First-principles data

rhombohedral WS₂
functional: HSE06
calculated minimum direct energy gap: 2.32 eV
expt.: smallest direct gap 2.06 eV (3R, 77 K, A exciton transition energy, exciton binding not added)

2H-WSe₂
functional: HSE06
calculated minimum direct energy gap: 2.05 eV
expt.: smallest direct gap 1.62 eV (300 K, piezoreflectance)

WO₃ (R-3c, rhombohedral)
functional: HSE06
calculated minimum direct energy gap: 2.15 eV
expt.: WO3 (P21/c): smallest direct gap 3.5 eV (direct optical gap, photoelectrochemical)

ThOs₂P₂ (P3₂21, trigonal)
functional: HSE06
calculated minimum direct energy gap: 0.72 eV

Ga₂AlAs₃ (Cmc2₁, orthorhombic)
functional: HSEsol
calculated minimum direct energy gap: 1.77 eV
calculated Eg (with SOC): 1.65 eV
ρ_calc: 4.84 g/cc
decomposition energy (negative if stable): 12 meV per atom

Ba₂PbSc₂S₆ (C2/c, monoclinic)
functional: HSE06
calculated minimum direct energy gap: 2.78 eV

AlAs (Pbam)
functional: HSE06
calculated minimum direct energy gap: 2.34 eV
expt.: AlAs (F-43m): smallest direct gap 3.02 eV (300 K)

Mg₃GaAlTe₄ (I-4m2, tetragonal)
functional: HSE06
calculated minimum direct energy gap: 0.66 eV
calculated Eg (with SOC): 0.65 eV

BeCdSi₂P₄ (I-4, tetragonal)
functional: r²SCAN
calculated minimum direct energy gap: 1.69 eV

RbAu (F-43m, cubic)
functional: HSE06
calculated minimum direct energy gap: 3.41 eV

Cs₂Rb₃SnP₃ (P2₁/c, monoclinic)
functional: HSE06
calculated minimum direct energy gap: 1.65 eV

TaON (Pca2₁, orthorhombic)
functional: HSE06
calculated minimum direct energy gap: 3.54 eV
expt.: TaON (C2/m): smallest direct gap 2.59 eV (powder, optical)

Al₅C₃N (P6₃/mmc, hexagonal)
functional: HSE06
calculated minimum direct energy gap: 3.07 eV

ZnAl₂SiN₄ (I-4, tetragonal)
functional: r²SCAN
calculated minimum direct energy gap: 4.12 eV

La₃AlCrS₇ (P6₃, hexagonal)
functional: HSE06
calculated minimum direct energy gap: 1.72 eV
calculated Eg (with SOC): 1.70 eV

Ga4GeTe4 (Cc)
functional: r²SCANh
calculated minimum direct energy gap: 1.58 eV
ρ_calc: 5.42 g/cc